Simulation summary

In4Al4As5Sb3 (Cm), As-site P (P_As) (site 3 of 5), 1/10 substitution | HSE | calculated largest energy gap near the Fermi level 0.779 eV | calculated E_gap (HOMO-LUMO) 0.779 eV
Cu2SiTe3 (Cc), Te-site I (I_Te) (site 3 of 3), 1/18 substitution | PBE0-1/3 (remark: doubtful: a hybrid seldom loses a moment, so this one has probably kept a false state from its start) | calculated largest energy gap near the Fermi level 0.751 eV | calculated E_gap (HOMO-LUMO) 0.000 eV | total magnetic moment per cell 0.000 Bohr magnetons | largest local magnetic moment (spin contribution) 0.000 Bohr magnetons
Bi4Ta2O11 (P-1), O-site S (S_O) (site 4 of 11), 1/22 substitution | DD-r²SCANH | calculated largest energy gap near the Fermi level 4.167 eV | calculated E_gap (HOMO-LUMO) 4.167 eV
Ga4PAs3 (Pm), Ge substituting for As (site 5 of 6), 1 in 12 | r²SCAN | calculated largest energy gap near the Fermi level 0.947 eV | calculated E_gap (HOMO-LUMO) 0.000 eV [observed: Ga4PAs3 (alloy, F-43m): band gap 1.72 eV (film, photoluminescence)]
ZnGa2SSe3 (P1), neutral Se-site vacancy (V_Se) (site 2 of 3), 35 atoms/cell | PBE0-1/3 | calculated largest energy gap near the Fermi level 3.775 eV | calculated E_gap (HOMO-LUMO) 3.775 eV
Ga3Al5As8 (Pmm2), Ge substituting for Ga (site 2 of 2), 1 in 6 | r²SCAN | calculated largest energy gap near the Fermi level 1.135 eV | calculated E_gap (HOMO-LUMO) 0.000 eV
high-pressure clinoenstatite (MgSiO3) (C2/c), C substituting for Si, 8.33% C | MGGAC | calculated largest energy gap near the Fermi level 6.068 eV | calculated E_gap (HOMO-LUMO) 6.068 eV [observed: undoped MgSiO3 (enstatite, Pbca): band gap 8.8 eV (300 K, normal-incidence specular reflectance)]
Ba4Ta2O9 (P6_3/m), Ta-site Ru (Ru_Ta), 1/4 substitution | GGA-PBEsol | calculated largest energy gap near the Fermi level 1.731 eV | calculated E_gap (HOMO-LUMO) 0.761 eV
scheelite scandium vanadate, vanadium-site Pb (Pb_V), 10% Pb doping | DFT-LDA | calculated largest energy gap near the Fermi level 2.302 eV | calculated E_gap (HOMO-LUMO) 0.000 eV [observed: undoped ScVO4 (I41/amd): optical gap 3.49 eV (77 K, lowest band of the luminescence excitation spectrum)]
MgCdZn4S6 (R3), neutral Cd vacancy, 48-atom cell | HSE | calculated largest energy gap near the Fermi level 2.788 eV | calculated E_gap (HOMO-LUMO) 0.148 eV | total magnetic moment per cell 2 Bohr magnetons | largest local magnetic moment (spin contribution) 0.316 Bohr magnetons
beta-vanadium pentoxide | GW (G0W0 from r²SCAN) | calculated largest energy gap near the Fermi level 2.881 eV | calculated E_gap (HOMO-LUMO) 2.881 eV [observed: V2O5 (orthorhombic layered (Pmmn)): optical gap 2.3 eV (single crystal, 300 K, transmission EELS)]
SnGe3Si10 (Cm), Ge-site As (As_Ge) (site 1 of 3), 1/6 substitution | HSE | calculated largest energy gap near the Fermi level 0.647 eV | calculated E_gap (HOMO-LUMO) 0.000 eV
RbBS3 (P21/c), K substituting for Rb, 1 in 8 | vdW-DF2 | calculated largest energy gap near the Fermi level 2.352 eV | calculated E_gap (HOMO-LUMO) 2.352 eV
Ca6GeO8 (Fm-3m), neutral Li interstitial, 30-atom cell | HSE | calculated largest energy gap near the Fermi level 2.375 eV | calculated E_gap (HOMO-LUMO) 0.790 eV | total magnetic moment per cell 1 Bohr magnetons | largest local magnetic moment (spin contribution) 0.184 Bohr magnetons
CsAg3Se2 (C2/m) | HSE | calculated largest energy gap near the Fermi level 0.988 eV | calculated E_gap (HOMO-LUMO) 0.988 eV
Y2Sc2GaN5 (R-3m), neutral Sc interstitial, 30-atom cell | AM05 | calculated largest energy gap near the Fermi level 0.411 eV | calculated E_gap (HOMO-LUMO) 0.000 eV
hexalithium uranate (R-3m), O-site N (N_O), 1/24 substitution | DD-r²SCANH (remark: doubtful) | calculated largest energy gap near the Fermi level 3.901 eV
silica (C2/m), O-site H (H_O) (site 4 of 8), 1/24 substitution | HSE | calculated largest energy gap near the Fermi level 4.316 eV | calculated E_gap (HOMO-LUMO) 2.291 eV | total magnetic moment per cell 1 Bohr magnetons | largest local magnetic moment (spin contribution) 0.096 Bohr magnetons [observed: undoped SiO2 (quartz, P3121): band gap 9.0 eV (approximate)]
CuAlTe2 (I-42d), Fe substituting for Cu, 1 in 8 | DSH | calculated largest energy gap near the Fermi level 1.904 eV | calculated E_gap (HOMO-LUMO) 1.904 eV | total magnetic moment per cell 3 Bohr magnetons | largest local magnetic moment (spin contribution) 3.029 Bohr magnetons [observed: undoped CuAlTe2 (I-42d): band gap 2.06 eV (approximate)]
gallium(II) sulfide (R-3m), Ga-site Hg (Hg_Ga), 1/14 substitution | HSE06+D3(BJ) | calculated largest energy gap near the Fermi level 2.076 eV | calculated E_gap (HOMO-LUMO) 0.000 eV [observed: GaS (3-layer polytype, R-3m): band gap 2.55 eV (film, room-temperature photoluminescence)]
scandium(III) sulfide (Fddd), S-site C (C_S) (site 1 of 2), 1/24 substitution | DD-PBE0 | calculated largest energy gap near the Fermi level 1.804 eV | calculated E_gap (HOMO-LUMO) 1.804 eV [observed: undoped Sc2S3 (Fddd): band gap 2.8 eV]
Cd2Zn4SeTe5 (P1), B substituting for Zn (site 1 of 4), 1 in 8 | HSE | calculated largest energy gap near the Fermi level 1.119 eV | calculated E_gap (HOMO-LUMO) 0.000 eV
Cd3ZnS4 (Pm), S-site Te (Te_S) (site 1 of 8), 12.5% Te doping | HSE | calculated largest energy gap near the Fermi level 1.196 eV | calculated E_gap (HOMO-LUMO) 1.196 eV
Mg2HgZnSe4 (I-42m), Mg-site Be (Be_Mg), 1/8 substitution | GGA-PBEsol | calculated largest energy gap near the Fermi level 1.110 eV | calculated E_gap (HOMO-LUMO) 1.110 eV
MgSnO2 (Ama2) | HSE | calculated largest energy gap near the Fermi level 3.027 eV | calculated E_gap (HOMO-LUMO) 3.027 eV
Sr2HgO2Br2 (C2/m), neutral Sr-site vacancy (V_Sr), 28 atoms/cell | DD-RSH-CAM (remark: doubtful) | calculated largest energy gap near the Fermi level 3.726 eV
stannite copper cadmium tin sulfide (I-42m), Cu-site Ca (Ca_Cu), 25% Ca doping | SCAN | calculated largest energy gap near the Fermi level 0.666 eV | calculated E_gap (HOMO-LUMO) 0.000 eV [observed: undoped Cu2CdSnS4 (I-42m): band gap 1.41 eV]
Ge2ZrTiO6 (R3m), Ge-site Al (Al_Ge) (site 2 of 2), 1/6 substitution | DD-RSH-CAM | calculated largest energy gap near the Fermi level 2.117 eV | calculated E_gap (HOMO-LUMO) 2.117 eV | total magnetic moment per cell 1 Bohr magnetons | largest local magnetic moment (spin contribution) 0.293 Bohr magnetons
lead tetragermanate (C2), neutral O-site vacancy (V_O) (site 5 of 5), 28 atoms/cell | DD-RSH-CAM | calculated largest energy gap near the Fermi level 4.899 eV | calculated E_gap (HOMO-LUMO) 4.899 eV
Zr3TiO8 (Fmm2), Zr-site Bi (Bi_Zr) (4-fold site), 1/6 substitution | GW (G0W0 from r²SCAN) | calculated largest energy gap near the Fermi level 2.751 eV | calculated E_gap (HOMO-LUMO) 1.006 eV
Cs8SeCl5Br2 (P2/m), dopants on mutually distant sites | HSE12s | calculated largest energy gap near the Fermi level 2.624 eV | calculated E_gap (HOMO-LUMO) 1.614 eV | total magnetic moment per cell 2 Bohr magnetons | largest local magnetic moment (spin contribution) 0.878 Bohr magnetons
Be2Cl3I (Cm), Be-site Ga (Ga_Be), 1/12 substitution | HISS | calculated largest energy gap near the Fermi level 2.639 eV | calculated E_gap (HOMO-LUMO) 1.772 eV | total magnetic moment per cell 1 Bohr magnetons | largest local magnetic moment (spin contribution) 0.336 Bohr magnetons